DFT results

r²SCAN run on HfV2Ga4 in I4/mmm finished: enthalpy of formation = -0.42 eV atom⁻¹
MS-PBEl run on C40 TaSi2 in P6422 finished: atomic volume = 14.4 Å3/atom; vs lab value: volume 14.47 Å³/atom (diffraction)